{"formula": "MoSeS", "sg": "P-3m1", "case": "+1.6% biaxial strain in the (0001) plane", "xc": "LDA", "computed minimum direct band gap [eV]": 0.590}
{"formula": "half-Heusler YNiBi", "sg": "No. 216", "case": "-3% (001) biaxial strain", "xc": "r²SCAN+rVV10", "computed minimum direct band gap [eV]": 1.055}
{"formula": "ordered Ge₁.₅Si₁.₅N₄", "sg": "No. 174", "case": "-1% strain applied along the [0001] axis", "xc": "GLLB-SC", "computed minimum direct band gap [eV]": 5.143}
{"formula": "HgSO4", "sg": "F-43m", "xc": "HSE03", "computed minimum direct band gap [eV]": 3.542}
{"formula": "Na₂Si₂O₅", "sg": "No. 123", "case": "-1% (100) biaxial strain", "xc": "HSEsol", "computed minimum direct band gap [eV]": 4.351}
{"formula": "TaNbO5", "sg": "P21/m", "case": "at 8 GPa", "xc": "PBEsol", "computed minimum direct band gap [eV]": 2.694}
{"formula": "Pb₂LaTaO₆", "sg": "No. 12", "xc": "TPSS", "computed minimum direct band gap [eV]": 2.014}
{"formula": "cubic perovskite PbSnO₃", "xc": "AM05", "computed minimum direct band gap [eV]": 2.551, "lab value": "PbSnO3 (Fd-3m): band gap = 2.8 eV (powder, UV-vis diffuse reflectance)"}
{"formula": "Pb₃As₂O₈", "sg": "No. 5", "case": "using the Pb₃V₂O₈ cell parameters", "xc": "r²SCAN", "computed minimum direct band gap [eV]": 3.944}
{"formula": "Cd₃Mg₃SeTe₅", "sg": "No. 8", "xc": "revPBE", "computed minimum direct band gap [eV]": 1.322}
{"formula": "HfSnO4", "sg": "R-3m", "case": "at 5 GPa", "xc": "vdW-DF-cx", "computed minimum direct band gap [eV]": 2.659}
{"formula": "Li₂BaI₄", "sg": "No. 111", "xc": "HSE06", "computed minimum direct band gap [eV]": 4.808}
{"formula": "1T-SnSe₂", "case": "+2.4% (0001) biaxial strain", "xc": "GW (G0W0@PBE)", "remark": "doubtful: the step to a band edge, which was taken from another method's bands, may not hold here", "computed minimum direct band gap [eV]": 0.679, "lab value": "unstrained SnSe2 (CdI2 type (C6), P-3m1): smallest direct gap = 1.62 eV (direct transition, optical absorption)"}
{"formula": "berlinite (AlPO4)", "sg": "P3121", "case": "+1.6% biaxial strain in the (0001) plane", "xc": "PBE0@PBE", "computed minimum direct band gap [eV]": 8.399}
{"formula": "CsKPdBr₄", "sg": "No. 47", "case": "under +4.5% shear between [100] and [010]", "xc": "HSE06", "computed minimum direct band gap [eV]": 2.573}
{"formula": "hexagonal BN", "case": "-1% strain applied along the [11̄00] axis", "xc": "PBEsol", "remark": "doubtful: the cell may not be fully relaxed", "computed minimum direct band gap [eV]": 3.499, "lab value": "BN (hexagonal (layered), P63/mmc): smallest direct gap = 6.42 eV (film, 300 K, photocurrent excitation spectroscopy)"}
{"formula": "In6P4SbAs", "sg": "Cm", "xc": "PBEsol", "remark": "doubtful: the gap is so narrow that the bands may be crossed or inverted", "computed minimum direct band gap [eV]": 0.026}
{"formula": "Sn₂GeSiO₈", "sg": "No. 35", "case": "-1.5% strain applied along the [001] axis", "xc": "PBEsol", "computed minimum direct band gap [eV]": 1.559}
{"formula": "BaSrTiPbO₆", "sg": "No. 216", "xc": "HSE06", "computed minimum direct band gap [eV]": 3.269}
{"formula": "Cd2SeTe", "sg": "R3m", "xc": "mBJ", "computed minimum direct band gap [eV]": 1.427}
{"formula": "NaLiClBr", "sg": "No. 160", "xc": "GW (G0W0@PBE)", "computed minimum direct band gap [eV]": 7.004}
{"formula": "ordered Ge₀.₂₅Si₀.₇₅", "sg": "No. 164", "xc": "PBEsol", "computed minimum direct band gap [eV]": 0.604}
{"formula": "Ba₂LaSbS₆", "sg": "No. 225", "xc": "PBE", "computed minimum direct band gap [eV]": 0.487}
{"formula": "2H-SnS₂", "sg": "No. 164", "case": "-2.4% (0001) biaxial strain", "xc": "GW (G0W0@PBE)", "computed minimum direct band gap [eV]": 2.739, "lab value": "unstrained SnS2 (CdI2 type (C6), P-3m1): smallest direct gap = 2.88 eV (direct transition, optical absorption)"}
{"formula": "Zn2GeSiN4", "sg": "P21", "case": "-2% uniaxial strain along [100]", "xc": "HSE06@PBE", "computed minimum direct band gap [eV]": 3.936}
{"formula": "ordered CdS₀.₇₅Te₀.₂₅", "sg": "No. 156", "xc": "PBEsol0", "computed minimum direct band gap [eV]": 1.063}
{"formula": "4H-SiC", "sg": "No. 186", "case": "-1.5% (0001) biaxial strain", "xc": "PBEsol", "computed minimum direct band gap [eV]": 3.182, "lab value": "unstrained SiC (cubic, F-43m): smallest direct gap = 6.0 eV (300 K)"}
{"formula": "Cd₄S₂SeTe", "sg": "No. 8", "xc": "PBE+D3(BJ)", "computed minimum direct band gap [eV]": 0.476}
{"formula": "ordered ZrSe₁.₅S₀.₅", "sg": "No. 8", "case": "+1% (100) biaxial strain", "xc": "HSE06@PBE", "remark": "doubtful: the step to a band edge, which was taken from another method's bands, may not hold here", "computed minimum direct band gap [eV]": 1.008}
{"formula": "β-Ge3N4", "sg": "P63/m", "xc": "PBE", "computed minimum direct band gap [eV]": 2.001}
{"formula": "WSSe", "sg": "P-3m1", "xc": "RPBE", "computed minimum direct band gap [eV]": 1.714, "lab value": "WSSe (alloy, P63/mmc): optical gap = 1.77 eV (1 layer, micro-photoluminescence peak)"}
{"formula": "Li₂SnF₆", "sg": "No. 162", "xc": "revPBE", "computed minimum direct band gap [eV]": 5.234}